Simulation summary

Within DFT (r2SCAN), MgGa₂TiO₆ [P6₃mc] is found to have a volume of 10.5 Å^3/atom.
Within DFT (r2SCAN), CeCoB4 [P4/mmm] is found to have a volume of 10.2 Å^3/atom.
Nb₇C₂ [R3̄m] was studied in DFT (r2SCAN), where its volume equals 15.6 Å^3/atom.
rutile MgF2 [P42/mnm] was studied in DFT (r2SCAN), where its volume equals 10.8 Å^3/atom. In the lab, it shows a volume of 10.87 Å³/atom (diffraction).
Within r²SCAN+rVV10, Ge₂Se₅ [C2] is found to have a volume of 26.9 Å^3/atom.
Within r²SCAN+rVV10, Ta₂NiO₄Se₂ [P2₁/c] is found to have a volume of 14.6 Å^3/atom.
NbAl₂C₃ [P3̄m1] was studied in r²SCAN+rVV10, where its volume equals 11.2 Å^3/atom.
Within DFT (r2SCAN), GeIr₂O₅ [Cmcm] is found to have a volume of 12.2 Å^3/atom.
Within r²SCAN+rVV10, AgRuO(PO₄) [P2₁2₁2₁] is found to have a volume of 11.6 Å^3/atom.
Within DFT (r2SCAN), AuGe₂O₃(BO₃) [Pnna] is found to have a volume of 15.9 Å^3/atom.
Within DFT (r2SCAN), SrAu₃Al₄ [P4/mmm] is found to have a volume of 20.1 Å^3/atom.
CuWF₈ [P6₃/mmc] was studied in r²SCAN+rVV10, where its volume equals 14.3 Å^3/atom.